Simulation summary

HSE06+D3 gives Sn2Te3 (Pnma, no. 62) a calculated electronic band gap of 0.00 eV. AMSET in r²SCAN gives LiNdO2 (P21/c, no. 14) (temperature: 300, carriers: electrons, doping: 19) an electron mobility at 300 K (AMSET) of 19 cm² V⁻¹ s⁻¹, a thermoelectric power from AMSET for 10¹⁹ electrons/cm³ at 300 K of -336 μV K⁻¹ and a maximum n-type power factor at 300 K (AMSET) of 9.6 μW/(cm K²). r2SCAN gives zvyagintsevite (Pd3Pb) a bulk modulus of 146 GPa. Boltzmann equation in r²SCAN predicts that SrZn2N2 (P-3m1, no. 164) has a coherence fraction κC/(κP + κC) at 300 K from r2SCAN BTE calculations of 2.77 %, an anisotropy factor κ_lat(max)/κ_lat(min) at T = 300 K from the BTE with the r2SCAN meta-GGA of 1.06, a lattice thermal conductivity along the least conductive direction at 300 K (BTE, r2SCAN) of 8.43 W/(m·K), a mean fractional phonon linewidth at T = 300 K from r²SCAN Boltzmann transport calculations of 3.22 % and an average κL at 300 K (BTE, r2SCAN) of 8.59 W/(m·K). HSE06 predicts that Ag2CdGeS4 (I-4, no. 82) has a calculated electronic band gap of 1.95 eV. Experimentally, Ag2CdGeS4 (orthorhombic, Pna2_1, Pna21) has a band gap of 2.32 eV. r2SCAN gives TiTaB4 (P6/mmm, no. 191) a calculated electronic band gap of 0.00 eV. TASK gives Rb2BaBr4 (I-42d, no. 122) a calculated difference between the minimum direct gap and the fundamental gap with the TASK functional of 0.04 eV. r2SCAN gives a (0001)-oriented surface of Ti2CH (R-3m, no. 166) an E_surf of 1.35 J/m2. r²SCAN, from the optical spectrum gives Hf5TaFe6 (Cmmm, no. 65) a conduction-electron plasma energy of 3.86 eV. r2SCAN predicts that a (102)-oriented surface of Cu2InBS4 (I-4, no. 82) has an E_surf of 0.48 J/m2. perturbation theory (r²SCAN) predicts that Zn5Se4S (R3m) has a clamped-ion permittivity ε∞ used for AMSET transport calculations of 6.2. anisotropic Eliashberg theory in r²SCAN predicts that YMgZn4 (P6/mmm) has a Tc within anisotropic Migdal-Eliashberg theory at the r2SCAN level of 1.3 K. r2SCAN gives antiperovskite Sc3PbB a formation energy of -0.63 eV per atom. r²SCAN+rVV10 predicts that Lu6FeBi2 (P-62m, no. 189) has a spectral width of the hyperbolic region of 0.00 eV, a metric chroma (C*) of 2, a lightness L* of 71, a colour coordinate a* of 1, a colour coordinate b* of -1 and a plasma energy (minimum over polarisation directions) of 1.89 eV. HSE06 predicts that KNd2CuS4 (Cmcm, no. 63) has a formation energy of -1.84 eV per atom. r²SCAN+D4 gives BiSc3Te2 (Immm, no. 71) a volume per atom of 25.7 Å³ per atom. r2SCAN predicts that a (211)-oriented surface of antiperovskite Er3InN has an E_surf of 1.53 J/m2. PBEsol gives Zr2SnN (P63/mmc, no. 194) a bulk modulus of 153 GPa. r2SCAN gives Li2Sm2Si3 (Cmcm) a bulk modulus of 73 GPa. r²SCAN with the coupling to phonons gives Y2NiIn2Sn4 (Cmmm, no. 65) a r2SCAN Sommerfeld coefficient of 12.44 mJ/(mol K²). HSE06 predicts that Sr3Sc4O9 (R3, no. 146) has a calculated minimum direct band gap of 5.17 eV, a calculated electronic band gap Eg with SOC included of 5.13 eV, a ρ_calc of 4.46 g/cm^3 and a decomposition energy (negative if stable) of 37 meV/atom. r2SCAN gives platinum monosilicide (P212121, no. 19) a volume per atom of 15.1 Å³ per atom. As measured, PtSi (Pnma) has a volume of 14.79 Å³/atom (diffraction). r²SCAN+rVV10 gives AgZn2InTe4 (I-42m) (temperature: 300, grain: 20) a lattice contribution to the c-axis thermal conductivity at 300 K from Boltzmann transport theory at the r2SCAN level of 3.34 W/(m·K). rev-vdW-DF2 gives Ba2O (P4/nmm) a formation energy of -1.75 eV per atom.